(NH4)2CsCr(O2)4 (I-42m): theory against experiment

### Volume
| source | value | notes |
|---|---|---|
| r2SCAN meta-GGA | 10.22 Å³/atom | calculated |
| measured | 10.12 Å³/atom | 173 K, diffraction |